Computed values

We ran DFT-LDA on ordered GaTe0.375Se0.375S0.25 (P3m1, No. 156) and found that its theoretical band gap E_g is 0.2 eV.

When a sheet of Sn2PtSSe5 (+1.5% biaxial strain in its plane) is calculated with PBE0@PBE, the theoretical band gap E_g is 2.4 eV.

We ran HSE06 hybrid DFT on Ba2SnTiO6 (Pmm2) and found that its theoretical band gap E_g is 3.2 eV.

We ran DFT (PBE) on CsCl-type VRu and found that its theoretical band gap E_g is 0.0 eV. As measured, it has a band gap of 0 eV (CsCl type, a metal, no gap).

We ran GW (G0W0@PBE) on ordered In0.25Al0.75N (P3m1, No. 156) and found that its theoretical band gap E_g is 2.4 eV.

We ran HSEsol on ordered PbHf0.5Ti0.5O3 (P4/mmm, No. 123) and found that its theoretical band gap E_g is 2.9 eV.

When GaAl4BN6 (Cm, No. 8) (at 3 GPa) is calculated with DFT (PBE), the theoretical band gap E_g is 3.5 eV.

We ran PBE0@PBE on SrAl2ZrO6 (P4/mmm, No. 123) and found that its theoretical band gap E_g is 4.3 eV.

When TiOF2 (P4/mmm) (at 4.5 GPa) is calculated with GW (G0W0@LDA) (remark: doubtful: the step to a band edge, which was taken from another method's bands, may not hold here), the theoretical band gap E_g is 4.2 eV. Experimentally, TiOF2 (cubic, Pm-3m) at ambient pressure has a band gap of 2.97 eV (powder, UV-Vis diffuse reflectance).

We ran HSE06@PBE on cubic NaTaO3 (at 16 GPa) and found that its theoretical band gap E_g is 4.3 eV. When NaTaO3 (orthorhombic, Pnma) at ambient pressure is measured, the band gap is 4.1 eV (direct).

When Sb2Se2Te (R-3m, No. 166) ((0001)-plane biaxial strain: -1%) is calculated with HSE06 hybrid DFT, the theoretical band gap E_g is 0.4 eV.

We ran rev-vdW-DF2 on ordered PbS0.125Se0.5Te0.375 (Pm, No. 6) and found that its theoretical band gap E_g is 0.3 eV.

We ran HSE06 hybrid DFT on Pb3CdSSe3 (R3m, No. 160) ((0001)-plane biaxial strain: +2%) and found that its theoretical band gap E_g is 0.9 eV.

We ran DFT (PBE) on IrPt (C2/m, No. 12) and found that its theoretical band gap E_g is 0.0 eV.

When Ca2HfSnO6 (P4/mmm, No. 123) (fixed Sr2HfSnO6 cell) is calculated with DFT (PBE), the theoretical band gap E_g is 2.7 eV.

We ran r2SCAN meta-GGA on RuCuAg (I4mm) (+0.5% biaxial strain in the (110) plane) and found that its theoretical band gap E_g is 0.0 eV.